Ca2Ga4SiZn3 (No. 21), point defect In_Ga (site 2 of 3), 1 in 12 by DFT (r2SCAN) → near-Fermi-level density of states (DOS, window half-width ≈ 0.4 eV) 0.232 states/eV per atom
AgGe2PdSr (No. 119), point defect In_Pd, 1 in 5 by optB86b-vdW → near-Fermi-level density of states (DOS, window half-width ≈ 0.4 eV) 0.401 states/eV per atom
As2Ga3In5P6 (No. 6), point defect v_P^{×} (site 5 of 6), 32-atom cell by r2SCAN+D3(BJ) → theoretical highest occupied to lowest unoccupied eigenvalue gap 0.000 eV
C2MoNb2Ta (No. 156), point defect Mn_Ta, 1 in 4 by r2SCAN+rVV10 → near-Fermi-level density of states (DOS, window half-width ≈ 0.4 eV) 0.385 states/eV per atom, spin polarization around the Fermi energy 8.19 %, M_tot per cell 2.472 μ_B, largest on-site spin moment 3.044 μ_B
AsLaNZn (No. 160), (11-20)-oriented surface, 4.0 Å film by DFT-PBEsol → surface formation energy 0.81 J/m^2
Ag2BiIn3 (No. 42) by vdW-DF3-opt1 → near-Fermi-level density of states (DOS, window half-width ≈ 0.2 eV) 0.439 states/eV per atom
Co2ScTi (No. 123), point defect Y_Sc, 1 in 8 by DFT-PBEsol → a-axis length 2.992 Å, c-axis lattice parameter 6.188 Å, avg. dopant–NN distance (14 neighbors) 2.899 Å, ΔV_atom/V_atom 1.361 %
AuBaMg2Si (No. 107), (100)-oriented surface, 4.5 Å film by hybrid DFT (HSE06) (remark: doubtful) → near-Fermi-level density of states (DOS, window half-width ≈ 0.2 eV) 0.490 states/eV per atom
ordered Mg1.5Zn1.5La (No. 160), (11-20)-oriented surface, 10.0 Å film by WC → WF 2.67 eV
Sn3O4 (P21/c) by r2SCAN+rVV10 → theoretical largest E_g near the Fermi energy 2.079 eV, theoretical highest occupied to lowest unoccupied eigenvalue gap 2.079 eV; vs lab value: Sn3O4 (P21/c): band gap = 2.61 eV (nanostructure, diffuse reflectance)
Mg2Pd2Sc (No. 164), point defect Cu_Mg, 1 in 12 by hybrid DFT (HSE06) → near-Fermi-level density of states (DOS, window half-width ≈ 0.4 eV) 0.432 states/eV per atom
Ag3PS4 (silver orthothiophosphate) (No. 31) by hybrid DFT (HSE06) → theoretical largest E_g near the Fermi energy 2.296 eV, theoretical highest occupied to lowest unoccupied eigenvalue gap 2.296 eV; vs lab value: band gap = 2.43 eV (powder, diffuse reflectance)
AgInTe3Zn (No. 8), (010)-oriented surface, 4.5 Å film by vdW-DF3-opt1 → conduction band minimum below the vacuum level 3.88 eV
Pt3Al (I4/mcm), Cu substituting for Al, 1 in 8 by DFT (r2SCAN) → substitution energy E_sub 2.80 eV
Au2CsK3Sb2 (No. 6), point defect Au_K^{×} (site 3 of 3), 32-atom cell, from the pure elements by DFT-PBEsol → energy of formation 0.70 eV
Sc6Al2O (Fm-3m), N substituting for O, 1 in 4 by DFT-PBEsol → substitution energy E_sub 1.97 eV
Ca4MgIn3 (R-3m), Sn substituting for Mg, 1 in 4 by MS-B86bl → near-Fermi-level density of states (DOS, window half-width ≈ 0.4 eV) 0.475 states/eV per atom
CoLa3 (No. 62), (001)-oriented surface, 13.0 Å film by r2SCAN+rVV10 → surface formation energy 1.04 J/m^2
Ni12Sn3Bi (P4/mmm), Zn substituting for Ni (site 3 of 5), 2.08% Zn by DFT-PBEsol → near-Fermi-level density of states (DOS, window half-width ≈ 0.4 eV) 0.616 states/eV per atom
AgDyPb (No. 186), (10-10)-oriented surface, 4.1 Å film by DFT (r2SCAN) → magnetic moment per atom 1.62 μB per atom
NbRb2Se8TaTl4 (No. 111) by HLE16 (remark: doubtful) → effective mass of electrons 2.63 m₀
Ga2AlTe3 (C2/m), neutral Te vacancy (next to 3 Ga), 36-atom cell, from the pure elements by HSE06+D3(BJ) (remark: doubtful: it includes the strain energy of another functional's geometry) → energy of formation 3.00 eV
AsS2Se3Zr4 (No. 12) by SevenNet-0 (machine-learned potential) → Hill shear modulus 26.51 GPa, VRH Young's modulus 68.74 GPa, frequency of the highest optical mode at Γ in the computed cell 284.3 1/cm, ΔE_mix vs. C2/m Zr4AsSe5 and C2/m Zr4AsS5 -3.787 meV/atom, isotropic Poisson ratio (VRH) 0.297, longitudinal sound velocity v_l (polycrystalline) 4.178 km/s
Sc5Co4Cu (P4/mmm), (110) surface, 8.7 Å film by hybrid DFT (HSE06) → WF 3.73 eV
As3SbTe4Y8 (No. 166), point defect H_i^{×}, 32-atom cell, from the pure elements by mBEEF (remark: doubtful: it includes the strain energy of another functional's geometry) → energy of formation 0.12 eV
CaOCl (C2/m), sheet, 1 layer by HISS → effective mass of electrons 0.77 m₀
Al2BAs3 (I-4m2), (100) surface, 5.6 Å film by DFT-PBEsol (remark: doubtful) → WF 5.09 eV
Ba2GeTe5 (No. 8) by DFT-PBEsol → a-axis length 8.762 Å, unit-cell edge length b 11.21 Å, c-axis lattice parameter 7.286 Å
Na2AcYS4 (P2/m), Cl substituting for S (next to 2 Ac, 3 Na and 1 Y), 1 in 16 by DFT (r2SCAN) → a-axis length 7.089 Å, unit-cell edge length b 4.141 Å, c-axis lattice parameter 7.228 Å, avg. dopant–NN distance (6 neighbors) 3.035 Å, ΔV_atom/V_atom -0.625 %
H5NiSr2 (No. 107) by AM05 → near-Fermi-level density of states (DOS, window half-width ≈ 0.4 eV) 0.246 states/eV per atom
AuRb3Sn4 (No. 59), (100)-oriented surface, 10.6 Å film by r2SCAN+D3(BJ) → conduction band minimum below the vacuum level 2.89 eV
La2MgO6Ti (No. 12), point defect F_O (5-fold site), 1 in 18 by hybrid DFT (HSE06) → theoretical largest E_g near the Fermi energy 4.220 eV, theoretical highest occupied to lowest unoccupied eigenvalue gap 0.000 eV, M_tot per cell 1 μ_B, largest on-site spin moment 0.329 μ_B